First-principles data

When Pt (Fm-3m) is measured, the longitudinal speed of sound is 3.96 km/s (298 K), the transverse speed of sound is 1730 m/s (293 K) and the Debye temperature is 225 K (average value). DFT (r2SCAN) predicts that cubic platinum (Fm-3m) has a longitudinal speed of sound in a polycrystal of 4.045 km/s, a transverse speed of sound in a polycrystal of 1.619 km/s and an elastic Debye temperature of 219.9 K. PET-MAD-S 1.6 (machine-learned potential) predicts that orthorhombic ordered In0.25Ga0.75P0.5Sb0.5 (Fmm2) has a longitudinal speed of sound in a polycrystal of 4.480 km/s, a transverse speed of sound in a polycrystal of 2.560 km/s and an elastic Debye temperature of 287.1 K. In the lab, CdSe (P63mc) shows a longitudinal speed of sound of 3.63 km/s, a transverse speed of sound of 1.622 km/s (polycrystal, 295 K, ultrasonic pulse-echo) and a Debye temperature of 181 K. DFT (PBE) gives cubic cadmium selenide (F-43m) a longitudinal speed of sound in a polycrystal of 3.506 km/s, a transverse speed of sound in a polycrystal of 1.690 km/s and an elastic Debye temperature of 182.9 K. PET-OMat-S (machine-learned potential) gives In4GaP2As3 (Imm2) a longitudinal speed of sound in a polycrystal of 4.334 km/s, a transverse speed of sound in a polycrystal of 2.453 km/s and an elastic Debye temperature of 270.5 K. SevenNet-l3i5 (machine-learned potential) predicts that monoclinic As4Ga4In2PSb (Pm) has a longitudinal speed of sound in a polycrystal of 4.178 km/s, a transverse speed of sound in a polycrystal of 2.310 km/s and an elastic Debye temperature of 258.4 K. Measurements on SnTe (Fm-3m) find a longitudinal speed of sound of 3.23 km/s (298 K), a transverse speed of sound of 1838 m/s and a Debye temperature of 132 K (cubic). DFT (PBE) predicts that rock-salt SnTe (Fm-3m) has a longitudinal speed of sound in a polycrystal of 3.533 km/s, a transverse speed of sound in a polycrystal of 2.108 km/s and an elastic Debye temperature of 216.8 K. As measured, SnO2 (P42/mnm) has a longitudinal speed of sound of 7.046 km/s (single crystal, Voigt-Reuss-Hill average of ultrasonic elastic constants) and a Debye temperature of 570 K. As measured, SnO2 (cassiterite, P42/mnm) has a transverse speed of sound of 3.4 km/s (mean value for mineral). rigid-ion Morse (force field) gives cubic stannic oxide (Pa-3) a longitudinal speed of sound in a polycrystal of 7.319 km/s, a transverse speed of sound in a polycrystal of 4.148 km/s and an elastic Debye temperature of 615.4 K. DFT (PBEsol) gives cubic C4Si3Ti (P-43m) a longitudinal speed of sound in a polycrystal of 10.13 km/s, a transverse speed of sound in a polycrystal of 5.660 km/s and an elastic Debye temperature of 843.9 K. DFT (PBE) gives Li4Zn4AsP3 (P-43m) a longitudinal speed of sound in a polycrystal of 5.679 km/s, a transverse speed of sound in a polycrystal of 3.518 km/s and an elastic Debye temperature of 455.8 K. MACE-MPA-0+D3(BJ) (machine-learned potential) gives In4SbP3 (P-43m) a longitudinal speed of sound in a polycrystal of 4.355 km/s, a transverse speed of sound in a polycrystal of 2.161 km/s and an elastic Debye temperature of 237.9 K. As measured, GaP (F-43m) has a longitudinal speed of sound of 6.32 km/s (298 K), a transverse speed of sound of 3.75 km/s and a Debye temperature of 446 K (sphalerite). DFT (LDA) gives zinc-blende gallium(III) phosphide a longitudinal speed of sound in a polycrystal of 6.245 km/s, a transverse speed of sound in a polycrystal of 3.648 km/s and an elastic Debye temperature of 445.9 K. PBEsol+U predicts that cubic Ba2O6TeZn (Fm-3m) has a longitudinal speed of sound in a polycrystal of 5.423 km/s, a transverse speed of sound in a polycrystal of 2.870 km/s and an elastic Debye temperature of 404.4 K. In the lab, GaSb (F-43m) shows a longitudinal speed of sound of 4.26 km/s (298 K), a transverse speed of sound of 2.52 km/s and a Debye temperature of 266 K (zincblende, 300 K). DFT (PBEsol) gives zinc-blende gallium antimonide a longitudinal speed of sound in a polycrystal of 4.074 km/s, a transverse speed of sound in a polycrystal of 2.358 km/s and an elastic Debye temperature of 255.0 K. DFT (LDA) predicts that rock-salt CaSe (Fm-3m) has a longitudinal speed of sound in a polycrystal of 5.197 km/s, a transverse speed of sound in a polycrystal of 3.114 km/s and an elastic Debye temperature of 352.6 K. Experimentally, InP (F-43m) has a longitudinal speed of sound of 5.16 km/s, a transverse speed of sound of 3.08 km/s and a Debye temperature of 420 K. DFT (r2SCAN) gives zinc-blende InP (F-43m) a longitudinal speed of sound in a polycrystal of 4.952 km/s, a transverse speed of sound in a polycrystal of 2.727 km/s and an elastic Debye temperature of 306.6 K. DFT (PBEsol) gives monoclinic ordered Al0.75In0.25As0.25Sb0.75 (Pm) a longitudinal speed of sound in a polycrystal of 4.457 km/s, a transverse speed of sound in a polycrystal of 2.472 km/s and an elastic Debye temperature of 267.5 K. In the lab, CdTe (F-43m) shows a longitudinal speed of sound of 3.4 km/s (zincblende, 300 K), a transverse speed of sound of 1.7 km/s (zincblende, 300 K) and a Debye temperature of 161 K (calorimetric, low-temperature heat capacity). DFT (LDA) gives zinc-blende CdTe (F-43m) a longitudinal speed of sound in a polycrystal of 3.318 km/s, a transverse speed of sound in a polycrystal of 1.591 km/s and an elastic Debye temperature of 166.2 K. DFT (PBE) predicts that tetragonal Br3ClH4Sr4 (I4mm) has a longitudinal speed of sound in a polycrystal of 3.726 km/s, a transverse speed of sound in a polycrystal of 2.137 km/s and an elastic Debye temperature of 253.1 K. PET-OMAD-S (machine-learned potential) gives tetragonal ordered Al0.5In0.25Ga0.25Sb (P-42m) a longitudinal speed of sound in a polycrystal of 4.099 km/s, a transverse speed of sound in a polycrystal of 2.295 km/s and an elastic Debye temperature of 244.2 K. DFT (PBEsol) gives InGaAl4N6 (Cm) a longitudinal speed of sound in a polycrystal of 8.346 km/s, a transverse speed of sound in a polycrystal of 4.675 km/s and an elastic Debye temperature of 688.9 K. In experiments on Si (Fd-3m), the longitudinal speed of sound is 9 km/s (anisotropic), the transverse speed of sound is 5.5 km/s and the Debye temperature is 645 K (single crystal, 280 K). PET-MAD-S 1.6 (machine-learned potential) predicts that diamond cubic Si (Fd-3m) has a longitudinal speed of sound in a polycrystal of 8.355 km/s, a transverse speed of sound in a polycrystal of 4.922 km/s and an elastic Debye temperature of 596.5 K. PET-OMat-S (machine-learned potential) predicts that triclinic GeSi8Sn3 (P1) has a longitudinal speed of sound in a polycrystal of 5.757 km/s, a transverse speed of sound in a polycrystal of 3.392 km/s and an elastic Debye temperature of 388.1 K. DFT (LDA) predicts that cubic C3Ge5 (P-43m) has a longitudinal speed of sound in a polycrystal of 7.031 km/s, a transverse speed of sound in a polycrystal of 4.347 km/s and an elastic Debye temperature of 596.3 K. DFT (PBEsol) predicts that CdMg2ZnTe4 (Pm) has a longitudinal speed of sound in a polycrystal of 3.500 km/s, a transverse speed of sound in a polycrystal of 1.697 km/s and an elastic Debye temperature of 178.6 K.